{"compound": "MoTe2", "space_group": "P-6m2, No. 187", "system": "under biaxial strain of +2% in the (0001) plane", "method": "rev-vdW-DF2", "strain energy Es [meV atom⁻¹]": 9.000, "average of the two in-plane principal stresses (tension taken as positive) [GPa]": 2.523}
{"compound": "Cu3Au-type Pt3Mg", "method": "HISS", "volume per atom [Å^3/atom]": 14.9, "measured": "Pt3Mg (P4/mmm): volume 14.00 Å³/atom (diffraction)"}
{"compound": "L12 VNi3", "space_group": "Pm-3m", "method": "r2SCAN", "spin polarisation near the Fermi level [%]": 76.69, "highest zone-center phonon frequency of the computed cell [cm^-1]": 281.9, "maximum site-projected spin moment [Bohr magnetons]": 1.116}
{"compound": "ordered ZnS0.25Se0.75", "space_group": "I-42m, No. 121", "system": "-1% strain applied along the [001] axis", "method": "r2SCAN", "lattice parameter a [angstrom]": 5.617, "cell length c [angstrom]": 11.07, "density [g/cc]": 5.042, "average distance from each atom to its closest neighbor [angstrom]": 2.384, "minimum first-shell distance around Se [angstrom]": 2.443, "maximum distance from Se to its first-shell neighbors [angstrom]": 2.455}